Calculated properties

[hybrid DFT (HSE06)] lanthanum–gadolinium co-doped tetragonal HfO2 (P42/nmc), on 3.12% and 3.12% of cation sites respectively, with 1.56% of O sites vacant as compensation, stress-free, one quasi-random Hf30LaGdO63 cell (remark: not checked against measurements; the tetragonal cell is distorted, and is tetragonal only on average; 4f levels left out): computed E_gap (counting any defect levels) = 5.86 eV
[DD-PBE0 on r2SCAN+rVV10 geometries] anatase-structured TiO2, (112) film at +2% biaxial strain, space group C2/c (remark: not checked against measurements): computed E_gap = 3.45 eV
[DFT (r2SCAN)] antipolar Pbca phase of Hf0.5Zr0.5O2 with La substituted on 6.25% of the cation sites and 1.56% of the O sites vacant for charge compensation, clamped to the polar phase's (111) plane at -2% biaxial strain, in its own lowest orientation, one quasi-random Hf15Zr15La2O63 cell (remark: not checked against measurements): computed E_gap (counting any defect levels) = 4.02 eV
[DD-PBE0 on r2SCAN+rVV10 geometries] orthorhombic lanthanum scandate in Pnma: computed E_gap = 6.06 eV; vs experimental value: band gap = 6.0 eV (onset of optical conductivity)
[r2SCAN+rVV10] 180° DW on (10-10) in wurtzite-type InN, the zigzag inversion boundary IDB*, at +2% biaxial strain across the polar axis (remark: not checked against measurements; one structure has almost no gap; small changes of the gap are unreliable): computed E_gap (of a single domain, on the supercell's k-mesh) = 0.12 eV, computed E_gap (with the walls, on the supercell's k-mesh) = 0.01 eV, valence band edge relative to the single-domain value = 0.08 eV, CBM relative to the single-domain CBM = -0.03 eV
[r2SCAN+rVV10] charge-compensated wurtzite Al0.75Sc0.25N with 4.17% of the cation sites and 4.17% of the N sites vacant, stress-free, one quasi-random Al34Sc12N46 cell (remark: the same calculation in HSE06 missed its lab check): computed E_gap (counting any defect levels) = 1.96 eV
[HSE06 on r2SCAN+rVV10 geometries] polar orthorhombic (Pca21) HfO2 with Al on 6.25% of the cation sites and Nb on 6.25% of the cation sites, stress-free, one quasi-random Hf28Al2Nb2O64 cell, uniform polarization reversal through the tetragonal structure (remark: the tetragonal structure is distorted): computed E_gap (at the transition state) = 4.80 eV
[DFT (PBEsol)] wurtzite Zn0.67Mg0.33O with uncompensated vacancies on 6.25% of the O sites, stress-free, one quasi-random Zn32Mg16O45 cell (remark: the same calculation in HSE06 missed its lab check): computed E_gap (counting any defect levels) = 2.24 eV